| Crystal | Symmetry | Case | Functional | Remark | Result | experimental value |
|---|---|---|---|---|---|---|
| L10 MnPd | - | +3.6% shear strain between [100] and [001] | DFT (PBE) | - | magnetization M 0.0 Bohr magnetons per atom | - |
| D019 Ti3Al | - | -1.5% biaxial strain in the (0001) plane | EAM (force field) | - | strain-induced change in total energy 6.142 meV per atom; average in-plane stress (tensile positive) -3.970 GPa | - |
| Mg1 Mn1 O1 Se1 | Pm | +1% biaxial strain in the (010) plane | PET-OMat-S (machine-learned potential) | - | cell volume per atom 16 Å^3/atom | - |
| Nd2O2Se | P-3m1 | - | PET-OMat-S+D3(BJ) (machine-learned potential) | - | cell volume per atom 19 Å^3/atom | volume 19.12 Å³/atom (diffraction) |
| W3Mo4 | R-3m | - | PET-OMat-S (machine-learned potential) | - | E_f 0.4 eV atom⁻¹ | - |
| I3 La1 | P6_3/m | - | DFT (PBE) | - | density 5.209 g/cm3; mean nearest-neighbor separation 3.292 Å; a-axis length 9.118 Å; c 4.602 Å; I-site bond length averaged over the 11 nearest neighbours 3.831 Å | I3 La1 (orthorhombic, Cmcm): density 5.6 g/cm³ (298 K) |
| ordered PdGe0.25Si0.75 | Pm | +1.2% biaxial strain in the (001) plane | DFT (PBE) | - | calculated energy band gap 0.0 eV | - |
| Ag2 La1 | P6/mmm | - | rev-vdW-DF2 | - | density of electronic states g(E) within roughly 0.2 eV on either side of the Fermi level 0.908 states/eV per atom; average vF 4.188 10⁵ m/s | - |
| Cu3In2AlO6 | C2/m | +3% uniaxial strain along [001] | PBEsol+D3 | - | cell volume per atom 12 Å^3/atom | - |
| Cu1 Rb5 Se3 | P-62m | +3% biaxial strain in the (11-20) plane, other dimensions held | PET-OMat-S (machine-learned potential) | - | strain-induced change in total energy 5.146 meV per atom; average in-plane stress (tensile positive) 0.641 GPa | - |
| Ba1 O2 S1 Ti1 | P4/mmm | - | GW (G₀W₀@PBEsol) | - | calculated energy band gap 1.7 eV | - |
| Bi1 Br1 Zn2 | R3m | - | PBEsol+D3(BJ) | - | calculated energy band gap 0.0 eV | - |
| Nb2 W1 | P-3m1 | -0.5% biaxial strain in the (0001) plane | PET-OMAD-S (machine-learned potential) | without LO-TO splitting | highest optical phonon frequency at Γ 192 cm^-1 | - |
| Al1 Ga5 Se6 | - | two-dimensional crystal, +1.5% biaxial strain in its plane | DFT (PBE) | - | mean nearest-neighbor separation 2.486 Å; geometric thickness (center to center of the outermost atoms) 4.796 Å; shortest Ga nearest-neighbour distance 2.482 Å; distance from gallium to the furthest atom in its first coordination sphere 2.539 Å | - |
| Ag4 O4 V1 | I-4 | +1% biaxial strain in the (100) plane, other dimensions held | DFT (PBEsol) | doubtful | density of electronic states g(E) within roughly 0.2 eV on either side of the Fermi level 0.227 states/eV per atom | - |
| Bi2 S2 Te1 | I4_1md | - | r2SCAN+D3(BJ) | - | cell volume per atom 33 Å^3/atom | - |
| Ba1 O6 Pb1 Zr2 | Amm2 | -2.4% biaxial strain in the (001) plane | HSE06@PBE | - | calculated energy band gap 5.1 eV | - |
| ordered ZnScAl0.5Ga0.5O4 | Pm | - | DFT (PBEsol) | - | E_f -2.6 eV atom⁻¹ | - |
| Ca1 O4 S1 | F-43m | at 1 GPa | PBEsol+D3 | doubtful | directionally averaged hole effective mass (harmonic mean) 3.656 m₀ | - |
| GaInO3 | Cm | - | HSE06 hybrid DFT | - | calculated energy band gap 2.8 eV | GaInO3 (β-Ga2O3 type, C2/m): band gap 3.3 eV (approximate) |
| MoIn2B2 | Imm2 | - | DFT-LDA | - | calculated energy band gap 0.0 eV | - |
| ordered Ti0.25Zr0.75S0.5Se1.5 | Pm | - | PBE+D3(BJ) | - | E_f -1.3 eV atom⁻¹ | - |
| α-Li3N | - | -1% biaxial strain in the (0001) plane | DFT (PBE) | - | cell volume per atom 11 Å^3/atom | unstrained Li3N (P6/mmm): volume 11.36 Å³/atom (diffraction) |
| halite (NaCl) | - | - | MS2 | without LO-TO splitting | highest optical phonon frequency at Γ 174 cm^-1 | NaCl (Fm-3m): highest zone-centre phonon 164 cm⁻¹ (film, far-infrared transmission) |